DFT results

YB6 [Pm-3m, No. 221] / PBE0 / polycrystalline shear modulus G 76.3 GPa / Young's modulus (isotropic average) 201 GPa / isotropic Poisson's ratio 0.316 / c11 485 GPa / c12 30.3 GPa / c13 30.3 GPa; vs observed: Young's modulus = 383 GPa
Tb4GaSbS9 [Aea2, No. 41] / rev-vdW-DF2 / a-axis length 13.501 Å / cell length b 13.797 Å / c lattice constant 14.024 Å; vs observed: a = 13.53, b = 13.85, c = 14.05 Å (293 K, diffraction, on the paper's own axes)
rock-salt BaTe [Fm-3m, No. 225] / SCAN / computed minimum direct band gap 2.34 eV
Co2FeSi [Fm-3m, No. 225] / HSEsol / local spin moment on Co 1.57 μB / local spin moment on Fe 3.28 μB; vs observed: ordered moment = 1.2 μB (L2_1 full Heusler, for Co, 300 K, XMCD at L2), ordered moment = 2.6 μB (L2_1 full Heusler, for Fe, 300 K, XMCD at L2)